Computed values

r2SCAN gives Cs<sub>2</sub>PdSe<sub>8</sub> (space group I4<sub>1</sub>/acd, No. 142) a mean atomic volume of 34.6 Å³ per atom. r2SCAN0 predicts that YbAgGe (space group P-62m, No. 189) has a net magnetic moment μ of 0.33 μ_B/atom. In experiments on Nb3Br8 (R-3m), the highest zone-centre phonon is 310 cm⁻¹ (300 K, polarized Raman scattering). PBEsol, harmonic, on the crystal relaxed again in that gives Nb3Br8 (space group R-3m) (remark: without LO-TO splitting) a highest phonon wavenumber at q = 0 (without LO–TO splitting) of 310 cm^-1. In the lab, ZnGeAs2 (I-42d) shows a volume of 22.40 Å³/atom (diffraction). AM05 predicts that chalcopyrite zinc germanium arsenide has a mean atomic volume of 22.4 Å³ per atom.